Simulation summary

According to DFT-r2SCAN, Ag₂CuSbS₄ (space group I4̄2m, #121) has a ρ_calc of 4.91 g/cm3, a decomposition energy ΔE_d (compound minus competing phases) of 34 meV per atom and an energy of cohesion of 3.19 eV/atom.
At the DFT-r2SCAN level, Y2Ni7 (space group R-3m) shows a calculated band-gap energy of 0.00 eV. As measured, it has a band gap of 0 eV (a metal, no gap).
At the r2SCAN+rVV10 level, a (112)-oriented surface of α-CaSiO₃ (space group C2/c, #15) shows an ionisation energy of 6.27 eV.
According to DFT-r2SCAN, a (201)-oriented surface of Nd₂Co₂In (space group P4/mbm, #127) has a vacuum work function of 3.50 eV.
According to r2SCAN+U, SrAg₂MnV₂O₈ (space group C2/c, #15) has an E_f of -2.12 eV/atom.
At the DFT-r2SCAN level, Ti₃Tc (space group Immm, #71) shows an E_f of -0.32 eV/atom.
According to DFT-r2SCAN, ScTi2Sn (space group Cmcm) has a cell volume per atom of 20.5 Å³ per atom.
According to r2SCAN+D4, As3Se2 (space group R-3m) has a magnetic moment of 0.00 μ_B/atom.